1. SnBi2S2Te2 [I-4m2, no. 119]: DFT (PBE) unit-cell edge length a 6.122 Å, lattice parameter c 11.35 Å, density 6.683 g cm⁻³, average nearest-neighbour interatomic distance 2.936 Å
2. ordered Hf0.25Zr0.75O2 [P-4m2, no. 115], -0.8% biaxial strain in the (110) plane: DFT (PBEsol) unit-cell edge length a 3.571 Å, lattice parameter c 10.26 Å, density 7.366 g cm⁻³, average nearest-neighbour interatomic distance 2.073 Å, shortest bond length from Zr to its first coordination sphere 2.074 Å, d_max from Zr to its first coordination shell 2.075 Å
3. Y2SiWO8 [I-4, no. 82], +0.5% uniaxial strain along [001]: DFT (PBEsol) unit-cell edge length a 5.023 Å, lattice parameter c 10.94 Å, density 6.229 g cm⁻³, average nearest-neighbour interatomic distance 1.830 Å, shortest bond length from Y to its first coordination sphere 2.267 Å, d_max from Y to its first coordination shell 2.427 Å
4. orthorhombic tridymite (SiO2) [C2221]: DFT (PBEsol) unit-cell edge length a 4.975 Å, b-axis lattice constant 8.842 Å, lattice parameter c 8.331 Å, density 2.178 g cm⁻³, average nearest-neighbour interatomic distance 1.624 Å; vs expt.: a = 5.034, b = 8.755, c = 8.212 Å (diffraction, on the paper's own axes), density = 2.26 g/cm³ (α-tridymite, natural mineral)
5. CoCu2Al [R3m, no. 160]: DFT (PBEsol) unit-cell edge length a 2.606 Å, lattice parameter c 24.09 Å, density 7.487 g cm⁻³, average nearest-neighbour interatomic distance 2.474 Å
6. Bi2Se3, nanosheet: r2SCAN meta-GGA unit-cell edge length a 4.156 Å, average nearest-neighbour interatomic distance 2.903 Å, vertical distance between the top and bottom atoms 6.995 Å
7. SmCuGa3 [I-4m2]: DFT (PBE) unit-cell edge length a 4.227 Å, lattice parameter c 10.72 Å, density 7.337 g cm⁻³, average nearest-neighbour interatomic distance 2.673 Å
8. MoVP2I2 [P-6m2, no. 187], at 1.5 GPa: rev-vdW-DF2 unit-cell edge length a 3.614 Å, lattice parameter c 12.09 Å, density 5.617 g cm⁻³, average nearest-neighbour interatomic distance 2.544 Å, shortest bond length from P to its first coordination sphere 2.248 Å, d_max from P to its first coordination shell 2.370 Å
9. SnSi3O8 [C2/m], -1% biaxial strain in the (010) plane: DFT (PBEsol) unit-cell edge length a 8.490 Å, b-axis lattice constant 5.716 Å, lattice parameter c 4.315 Å, density 5.251 g cm⁻³, average nearest-neighbour interatomic distance 1.802 Å, shortest bond length from O to its first coordination sphere 1.763 Å
10. baddeleyite-type TiO2: DFT (PBEsol) unit-cell edge length a 4.780 Å, b-axis lattice constant 4.861 Å, lattice parameter c 5.002 Å, density 4.635 g cm⁻³, average nearest-neighbour interatomic distance 1.909 Å, conventional-cell β 100.1 deg; vs expt.: density = 4.72 g/cm³ (akaogiite)
11. LiPbFe2F9 [C2/c, no. 15]: PBE+U unit-cell edge length a 6.827 Å, b-axis lattice constant 13.81 Å, lattice parameter c 7.607 Å, conventional-cell β 90.40 deg
12. B2NP [C2/m, no. 12]: r²SCAN+rVV10 unit-cell edge length a 14.59 Å, b-axis lattice constant 2.824 Å, lattice parameter c 5.031 Å, density 2.237 g cm⁻³, average nearest-neighbour interatomic distance 1.558 Å, conventional-cell β 107.5 deg
13. Si2GeN4 [P21/m, no. 11], +2% uniaxial strain along [010]: DFT (PBEsol) unit-cell edge length a 7.708 Å, b-axis lattice constant 3.025 Å, lattice parameter c 7.740 Å, density 3.911 g cm⁻³, average nearest-neighbour interatomic distance 1.752 Å, shortest bond length from Ge to its first coordination sphere 1.830 Å
14. In2NAs [R3m], -2% uniaxial strain along [0001]: r2SCAN meta-GGA unit-cell edge length a 3.922 Å, lattice parameter c 38.40 Å, density 6.204 g cm⁻³, average nearest-neighbour interatomic distance 2.315 Å, shortest bond length from In to its first coordination sphere 2.150 Å, d_max from In to its first coordination shell 2.569 Å
15. Ta3S4 [C2/m]: DFT (PBE) unit-cell edge length a 13.58 Å, b-axis lattice constant 3.244 Å, lattice parameter c 6.078 Å, density 9.092 g cm⁻³, average nearest-neighbour interatomic distance 2.482 Å, conventional-cell β 113.8 deg
16. ZrS2 [P21/c, no. 14]: DFT (PBEsol) unit-cell edge length a 6.033 Å, b-axis lattice constant 6.339 Å, lattice parameter c 6.292 Å, density 4.344 g cm⁻³, average nearest-neighbour interatomic distance 2.518 Å, conventional-cell β 99.24 deg; vs expt.: ZrS2 (P-3m1): density = 3.78 g/cm³
17. CdTiBi2 [R-3m]: DFT (PBEsol) unit-cell edge length a 3.716 Å, lattice parameter c 25.23 Å, density 9.551 g cm⁻³, average nearest-neighbour interatomic distance 2.939 Å
18. TiTaC2 [P4/mmm, no. 123]: DFT (PBEsol) unit-cell edge length a 3.097 Å, lattice parameter c 4.372 Å, density 10.01 g cm⁻³, average nearest-neighbour interatomic distance 2.186 Å, shortest bond length from Ta to its first coordination sphere 2.186 Å, d_max from Ta to its first coordination shell 2.190 Å
19. LiBaMn2F11 [I4/mcm, no. 140]: PBE+U unit-cell edge length a 9.176 Å, lattice parameter c 10.56 Å
20. H4NF [P63mc, no. 186]: DFT (PBE) unit-cell edge length a 4.454 Å, lattice parameter c 7.233 Å, density 0.990 g cm⁻³, average nearest-neighbour interatomic distance 1.159 Å; vs expt.: a = 4.439, c = 7.163 Å (wurtzite, X-ray diffraction), density = 1.009 g/cm³ (hexagonal)
21. NbMoTiVSi4 [Pmm2, no. 25], -1.2% biaxial strain in the (010) plane: DFT (PBEsol) unit-cell edge length a 3.048 Å, b-axis lattice constant 7.938 Å, lattice parameter c 4.697 Å, density 5.845 g cm⁻³, average nearest-neighbour interatomic distance 2.559 Å, shortest bond length from Si to its first coordination sphere 2.513 Å
22. SnGe3Se2S2 [Pm], +1.5% biaxial strain in the (001) plane: rev-vdW-DF2 unit-cell edge length a 4.401 Å, b-axis lattice constant 3.931 Å, lattice parameter c 10.96 Å, density 4.896 g cm⁻³, average nearest-neighbour interatomic distance 2.513 Å, shortest bond length from Se to its first coordination sphere 2.614 Å
23. Hf2ZrNbO8 [P-4m2, no. 115], +1.2% biaxial strain in the (001) plane: DFT (PBEsol) unit-cell edge length a 3.599 Å, lattice parameter c 10.14 Å, density 8.462 g cm⁻³, average nearest-neighbour interatomic distance 2.069 Å, shortest bond length from Zr to its first coordination sphere 2.082 Å, d_max from Zr to its first coordination shell 2.082 Å
24. rhombohedral perovskite HgTiO3 [R-3c, no. 167], -1% uniaxial strain along [1-100]: DFT (PBEsol) unit-cell edge length a 5.340 Å, lattice parameter c 13.68 Å, density 8.686 g cm⁻³, average nearest-neighbour interatomic distance 2.022 Å, shortest bond length from O to its first coordination sphere 1.967 Å, d_max from O to its first coordination shell 1.979 Å; vs expt.: unstrained HgTiO3 (R-3c): a = 5.378, c = 13.604 Å (X-ray diffraction)
25. YNbO4 [P2/c], +1.5% biaxial strain in the (010) plane: DFT (PBE) unit-cell edge length a 5.212 Å, b-axis lattice constant 5.407 Å, lattice parameter c 5.422 Å, density 5.372 g cm⁻³, average nearest-neighbour interatomic distance 1.990 Å, shortest bond length from O to its first coordination sphere 1.871 Å; vs expt.: unstrained YNbO4 (C2/c): density = 5.52 g/cm³
26. ordered Cd3Sb1.5As0.5 [R-3m, no. 166]: r2SCAN meta-GGA unit-cell edge length a 9.287 Å, lattice parameter c 11.92 Å, density 6.239 g cm⁻³, average nearest-neighbour interatomic distance 2.813 Å
27. Cd2AsI [R3m, no. 160]: DFT (PBEsol) unit-cell edge length a 4.480 Å, lattice parameter c 22.55 Å, density 5.425 g cm⁻³, average nearest-neighbour interatomic distance 2.662 Å
28. Ni2Zn3Si [Fd-3m, no. 227], at 6 GPa: DFT (PBE) unit-cell edge length a 10.59 Å, density 7.645 g cm⁻³, average nearest-neighbour interatomic distance 2.386 Å, shortest bond length from Zn to its first coordination sphere 2.461 Å, d_max from Zn to its first coordination shell 2.814 Å, ΔV/V -4.024 %; vs expt.: Ni2Zn3Si (eta (unfilled Ti2Ni type), Fd-3m) at ambient pressure: a = 10.718 Å
29. Ga2NP [P3m1, no. 156], -1% biaxial strain in the (0001) plane: DFT (PBEsol) unit-cell edge length a 3.468 Å, lattice parameter c 5.868 Å, density 5.012 g cm⁻³, average nearest-neighbour interatomic distance 2.056 Å, shortest bond length from N to its first coordination sphere 1.953 Å, d_max from N to its first coordination shell 2.076 Å
30. ErNiGe2 [Immm, no. 71]: DFT (PBE) unit-cell edge length a 4.151 Å, b-axis lattice constant 8.491 Å, lattice parameter c 15.89 Å; vs expt.: a = 4.114, b = 8.43, c = 15.741 Å (293 K, diffraction, on the paper's own axes)
31. Ta4Rh3Co9 [P-6m2]: DFT (PBE) unit-cell edge length a 5.285 Å, lattice parameter c 8.452 Å
32. Sc2In3AlN6 [Pm, no. 6], +2% uniaxial strain along [100]: r2SCAN meta-GGA unit-cell edge length a 5.630 Å, b-axis lattice constant 3.188 Å, lattice parameter c 7.822 Å, density 6.451 g cm⁻³, average nearest-neighbour interatomic distance 2.219 Å, shortest bond length from N to its first coordination sphere 2.142 Å